Computed values

| compound | space group | case | method | remark | result | experiment |
|---|---|---|---|---|---|---|
| LiMgBO3 | P-1, no. 2 | - | DFT-PBEsol | - | mean atomic volume 9.5 Å³/atom | - |
| YRuO3 | Pnma | +1.6% biaxial strain in the (010) plane | DFT-HSE06 | doubtful | calculated bandgap 1.44 eV | unstrained YRuO3 (Pnma): band gap 0.07 eV (temperature dependence of resistivity) |
| CuAu-type CuInS2 | - | ε_biax = +1% in the (100) plane | TPSSh | - | calculated lowest direct band-gap energy E_dir 0.731 eV; strain energy per atom 1.084 meV/atom; mean biaxial stress (tension positive) 1.201 GPa | unstrained CuInS2 (tetragonal, I-42d): band gap 1.5 eV (direct) |
| SrInF6 | Fm-3m | - | DFT-HSE06 | - | minimum optical phonon frequency ω_min at the Γ point (imaginary modes negative) 32.93 cm⁻¹ | - |